According to r2SCAN+U, a randomly mixed alloy of Ni₀.₂₅Mg₀.₇₅TiO₃ (space group R-3) has a volume of 10.2 Å³/atom.

According to DFT-r2SCAN, a randomly mixed alloy of CdGe₀.₂₅Si₀.₇₅P₂ (space group I-42d) has a volume of 21.5 Å³/atom.

According to r2SCAN+rVV10, ordered CdTe₀.₇₅Se₀.₂₅ (space group Pmm2) has a volume of 33.0 Å³/atom.

According to r2SCAN+rVV10, a randomly mixed alloy of Pb₀.₄₈₆Ba₀.₅₁₄Se (space group Fm-3m) has a volume of 32.6 Å³/atom.

At the r2SCAN+rVV10 level, a randomly mixed alloy of AlSb₀.₈₉₁As₀.₁₀₉ (space group F-43m) shows a volume of 28.4 Å³/atom.

According to DFT-r2SCAN, a random alloy of Ga0.35In0.65TaO4 (space group P2/c) has a volume of 11.6 Å³/atom.

At the DFT-r2SCAN level, LiSr₂ReN₄ (space group P2₁/m) shows a volume of 14.9 Å³/atom.

In the lab, K2TeCl6 (Fm-3m) shows a volume of 28.96 Å³/atom (diffraction). According to r2SCAN+rVV10, cubic potassium hexachlorotellurate has a volume of 28.1 Å³/atom.

According to r2SCAN+rVV10, Au2(SeO3)2(SeO4) (space group Cmc21) has a volume of 14.5 Å³/atom.

At the DFT-r2SCAN level, a randomly mixed alloy of La₀.₂₅Sr₀.₇₅Pd₂Ge₂ (space group I4/mmm) shows a volume of 19.8 Å³/atom.

According to DFT-r2SCAN, a randomly mixed alloy of Ga₀.₉₆₉B₀.₀₃₁P (space group F-43m) has a volume of 19.9 Å³/atom.

Measurements on CrF2 (P21/c) find a volume of 12.96 Å³/atom (diffraction). At the r2SCAN+U level, CrF2 (space group P21/c) shows a volume of 13.1 Å³/atom.

At the r2SCAN+U level, a randomly mixed alloy of Mo₀.₇₅V₀.₂₅O₂ (space group P4₂/mnm) shows a volume of 11.1 Å³/atom.

According to DFT-r2SCAN, a randomly mixed alloy of Zn₀.₇₄₅Cd₀.₂₅₅S (space group F-43m) has a volume of 20.9 Å³/atom.

According to r2SCAN+rVV10, Ge4Te3Se (space group R3m) has a volume of 26.4 Å³/atom.

At the DFT-r2SCAN level, a randomly mixed alloy of Cu₃As₀.₂₅Fe₀.₇₅S₄ (space group I-42m) shows a volume of 17.8 Å³/atom.

According to DFT-r2SCAN, Zn₃BeSe₄ (space group I-42m) has a volume of 21.2 Å³/atom.

According to DFT-r2SCAN, a randomly mixed alloy of Pt₃In₀.₇₅Mn₀.₂₅ (space group Pm-3m) has a volume of 15.9 Å³/atom.

At the DFT-r2SCAN level, Cs2KRh(CN)6 (space group P21/c) shows a volume of 22.4 Å³/atom.

At the r2SCAN+rVV10 level, LaSbOTe₂ (space group P4/nmm) shows a volume of 27.9 Å³/atom.

According to r2SCAN+rVV10, Ga7Se10 (space group R32) has a volume of 25.1 Å³/atom.

At the DFT-r2SCAN level, La3Mg4Zn4 (space group Immm) shows a volume of 24.1 Å³/atom.

At the DFT-r2SCAN level, monoclinic aluminum niobate shows a volume of 11.8 Å³/atom.

According to DFT-r2SCAN, a randomly mixed alloy of Cu₂Hg₀.₇₅Fe₀.₂₅GeS₄ (space group I-42m) has a volume of 19.5 Å³/atom.